Calculated properties

When orthorhombic RbCaHfF7 in Cmcm is calculated with r²SCAN, the density is 4.47 g/cm3, the ΔE vs. competing phases is -9 meV per atom and the cohesive energy per atom is 5.52 eV atom⁻¹.
When tetragonal Cs2IO4Cl in P4/mmm (no spin) is calculated with r²SCAN, the formation enthalpy is -1.0 eV atom⁻¹.
When orthorhombic LiBeF3 in Pbca is calculated with r2SCAN0, the theoretical smallest valence-to-conduction band separation at the same k-point is 12.16 eV, the density is 2.65 g/cm3 and the ΔE vs. competing phases is -1 meV per atom.
When rhombohedral LuSF in R-3m is calculated with HSE, the theoretical electronic band gap is 3.5 eV.
When tetragonal AlTaO4 in I41md is calculated with r²SCAN, the modulus of rigidity (G) is 129.3 GPa and the Young's modulus E is 328 GPa.
When trigonal MnS in P3m1 is calculated with r²SCAN, the formation enthalpy is -1.1 eV atom⁻¹. In the lab, MnS (Fm-3m) shows a formation enthalpy of -214 kJ/mol (298 K, thermochemical tables).
When tetragonal CoIrO4 in P-421m is calculated with GGA-PBE, the magnetization M is 0.0 μ_B/atom.
We ran r²SCAN on Pb2MgF6 in P-3 and found that its density is 7.59 g/cm3, its ΔE vs. competing phases is 38 meV per atom and its cohesive energy per atom is 4.35 eV atom⁻¹.
When tetragonal Rb2CuFeCl6 in I4/mmm is calculated with HSE, the largest atom-resolved magnetic moment is 4.06 μB, the magnetization is 0.00 T and the min(E_non-FM) − E_FM is -63 meV per magnetic atom.
We ran r²SCAN on tetragonal Ag2SrO2 in I41/amd and found that its formation enthalpy is -1.3 eV atom⁻¹.
When KB2PO6 in Cc is calculated with r²SCAN, the V/N is 11 Å³ per atom.
We ran r2SCAN+rVV10 on tetragonal CdIn2Se4 in I-42m and found that its density is 5.48 g/cm3, its ΔE vs. competing phases is -22 meV per atom and its cohesive energy per atom is 3.20 eV atom⁻¹. As measured, CdIn2Se4 (P-42m) has a density of 5.54 g/cm³ (direct experimental density, not x-ray).
When K2CuNiF6 in I4/mmm is calculated with r²SCAN, the largest atom-resolved magnetic moment is 1.65 μB and the magnetization is 0.09 T.
When tetragonal KAuC2 in P4/mmm is calculated with HSE, the theoretical smallest valence-to-conduction band separation at the same k-point is 2.95 eV.
When orthorhombic K5Na3O4 in Amm2 is calculated with HSE, the magnetization M is 0.0 μ_B/atom.
We ran HSE on orthorhombic Tl2HgS2 in Cmce and found that its theoretical smallest valence-to-conduction band separation at the same k-point is 1.80 eV.
When monoclinic Hg2SbTe in C2/m is calculated with r²SCAN, the V/N is 36 Å³ per atom.
We ran r²SCAN on orthorhombic TiTaO4 in Cmmm and found that its largest atom-resolved magnetic moment is 0.48 μB, its magnetization is 0.15 T, its Fermi-level spin polarization magnitude is 73 % and its min(E_non-FM) − E_FM is 22 meV per magnetic atom.
We ran r²SCAN on Sc2Ti5B8O2 in Immm and found that its density is 4.56 g/cm3, its ΔE vs. competing phases is 22 meV per atom, its cohesive energy per atom is 6.64 eV atom⁻¹ and its total density of states (TDOS) at E_F is 0.39 per eV per atom.
We ran r2SCAN+U on monoclinic Ca2NiIrO6 in P21/c and found that its density is 6.25 g/cm3 and its ΔE vs. competing phases is -26 meV per atom.
When triclinic Ni2Pd3Au2O8 in P-1 is calculated with r²SCAN (remark: the magnetic order is undecided), the magnetization M is 0.1 μ_B/atom.
When orthorhombic Hf2SnO6 in Pbcn is calculated with r²SCAN, the ΔE vs. competing phases is 28 meV per atom.
We ran HSE on monoclinic La2LuScO6 in P21/c and found that its formation enthalpy is -3.6 eV atom⁻¹.
We ran r2SCAN+U on monoclinic Y2CoPa4O14 in C2/m and found that its V/N is 13 Å³ per atom.